[GGA-PBE] cubic SnOS (space group P2₁3, No. 198), +1% uniaxial deformation along [110]: cell volume per atom = 16.3 Å^3/atom
[DFT-LDA] monoclinic FePS₃ (iron phosphorus trisulfide) (space group C2/m, No. 12) (remark: not the ground state): maximum site-projected spin moment = 3.241 μB [experiment: ordered moment = 4.52 μB (monoclinic layered, single crystal, for Fe, 2 K, single-crystal neutron diffraction)]
[GGA-PBE] trigonal Al₂AsSb (space group P3m1, No. 156): ΔEf = -0.28 eV atom⁻¹
[GGA-PBEsol] monoclinic VNbS₄ (space group P2/m, No. 10): crystallographic density Dx = 4.372 g cm⁻³, average distance from each atom to its closest neighbor = 2.345 angstrom, cell parameter a = 5.298 angstrom, unit-cell parameter b = 3.229 angstrom, c-axis length = 6.042 angstrom, β angle of the conventional unit cell = 90.38 °
[GW (G₀W₀@PBE)] cubic zirconia, P = 9 GPa: calculated Eg^dir = 5.252 eV [experiment: ZrO2 (monoclinic, P21/c) at ambient pressure: smallest direct gap = 5.3 eV (electron energy loss spectroscopy)]
[MACE-MPA-0 (machine-learned potential)] hexagonal Co₂PdNi (space group P6̄m2, No. 187) (remark: without LO-TO splitting): highest Γ-point phonon frequency = 251 1/cm
[PBE+D3(BJ)] VW2NbS8 (space group Pmm2), +1.5% biaxial strain in the (010) plane: magnetic moment = 0.02 μB/atom
[DFT-LDA] trigonal CdAs₂O₆ (cadmium metaarsenate) (space group P3̄1m, No. 162), (0001) in-plane biaxial strain of +0.75%: cell volume per atom = 11.1 Å^3/atom [experiment: unstrained CdAs2O6 (P-31m): volume = 10.91 Å³/atom (293 K, diffraction)]